| formula | symmetry | case | experiment | method | remark | result |
|---|---|---|---|---|---|---|
| Ag2GeTe2S | Cmc21 | at 3 GPa | - | r2SCAN meta-GGA | without LO-TO splitting | top optical phonon 338 cm⁻¹ |
| L12 trinickel aluminide | - | biaxially strained by +3.6% in the (110) plane, cell otherwise fixed | unstrained Ni3Al (cubic Cu3Au type (L1_2), Pm-3m): ordered moment 0.075 μB (for Ni, magnetisation) | WC | doubtful: the smearing may have much effect on the result | spin polarisation near the Fermi level -41.86 %; largest spin moment on one atom 0.259 μB |
| Al5Ge3 | P1 | - | - | HSE06 hybrid DFT | doubtful: it relaxed to a cell whose proportions differ from the given one's by over 8% | energy of formation 0.13 eV per atom |
| YRu2Ge2 | No. 139 | - | - | LAK | - | energy of formation -0.70 eV per atom |
| ScAuS2 | No. 156 | - | - | AM05 | - | volume 20.0 Å³ per atom |
| Sn4SiGe5 | No. 160 | - | - | GFN1-xTB (tight binding) | - | shear modulus (Hill average) 19.84 GPa; Young's modulus (Hill average) 53.30 GPa; elastic constant C11 79.18 GPa; elastic constant C12 41.12 GPa; elastic constant C13 42.40 GPa; elastic constant C33 104.4 GPa |
| SiSSe | No. 12 | at 4 GPa | - | HSE06+D3 | - | volume 22.4 Å³ per atom |
| A15 V3Au | No. 223 | biaxial ε∥ = -2.4%, (001) plane | unstrained V3Au (A15, Pm-3n): band gap 0 eV (a metal, no gap) | HSE06 hybrid DFT | - | calculated band gap 0.00 eV |
| BaSrPt2Ga2Sn4 | No. 38 | - | - | DFT (PBEsol) | - | density of states within about 0.4 eV of the Fermi level 0.349 states/eV per atom; shear modulus (Hill average) 31.17 GPa; Young's modulus (Hill average) 81.50 GPa; highest zone-centre vibration of the computed cell 211.8 cm⁻¹; energy of mixing from BaPtGaSn2 and SrPtGaSn2 in the I4mm structure 0.837 meV/atom; Poisson's ratio (Hill average) 0.307 |
| InB3As4 | No. 8 | - | - | DFT (PBEsol) | without LO-TO splitting | top optical phonon 653 cm⁻¹ |
| TiCoGe | No. 189 | -3.6% [11-20] uniaxial strain | - | DFT (PBEsol) | without LO-TO splitting | top optical phonon 335 cm⁻¹ |
| LiAgZnGeTe4 | I-4 | - | - | DFT (PBEsol) | doubtful: the gap is so narrow that the bands may be crossed or inverted | calculated band gap 0.11 eV |
| MoTa2V3C3 | No. 156 | - | - | DFT (PBEsol) | - | lowest optical phonon at the zone centre (negative if imaginary) 61.76 cm⁻¹; resistivity from phonons at 300 K (in the basal plane) 25.70 μΩ cm; resistivity from phonons at 300 K (along c) 20.71 μΩ cm; electron-phonon coupling constant λ 0.236; electrons' mean free path at 300 K 8.775 nm |
| Mo3AlNi2 | P3m1 | - | - | HSE06 hybrid DFT | - | density of states within about 0.2 eV of the Fermi level 0.579 states/eV per atom |
| CrHfAs2 | No. 164 | biaxially strained by +2% in the (0001) plane, cell otherwise fixed | - | SCAN | - | net moment 0.00 μB per atom |
| MgCd2PbSSe3 | No. 6 | - | - | PET-OMAD-S (machine-learned potential) | - | energy of formation -0.65 eV per atom |
| LiTaIrAl | No. 216 | biaxial ε∥ = +3%, (001) plane | - | r2SCANh | - | calculated band gap 0.92 eV |
| SiGe | No. 187 | under +3.6% shear between [0001] and [11-20] | Si0.5Ge0.5 (diamond-type random alloy, Fd-3m): highest zone-centre phonon 490 cm⁻¹ (film, 300 K, Raman scattering) | GFN1-xTB (tight binding) | without LO-TO splitting | top optical phonon 371 cm⁻¹ |
| SrVAsO6 | No. 149 | - | - | HSE06 hybrid DFT | - | mean electron mass 1.07 electron masses |
| NbCu2 | P6/mmm | - | - | MS-PBEl | - | volume 13.5 Å³ per atom |
| Cr3Si | Pm-3n | -3.6% biaxial strain in the (110) plane | - | r2SCAN meta-GGA | - | lowest optical phonon at the zone centre (negative if imaginary) 223.9 cm⁻¹ |
| AgNCO | No. 11 | biaxial ε∥ = -1%, (001) plane | unstrained AgNCO (P21/m): highest zone-centre phonon 2152 cm⁻¹ (powder, FT-IR absorption) | DFT-LDA | without LO-TO splitting | top optical phonon 2275 cm⁻¹ |
| Y2Fe4Si3Ge | No. 38 | biaxial ε∥ = -1.2%, (001) plane | - | PET-OMat-S (machine-learned potential) | without LO-TO splitting | top optical phonon 418 cm⁻¹ |
| PtMo2S3Se3 | No. 156 | - | - | DFT-LDA | - | calculated band gap 0.00 eV |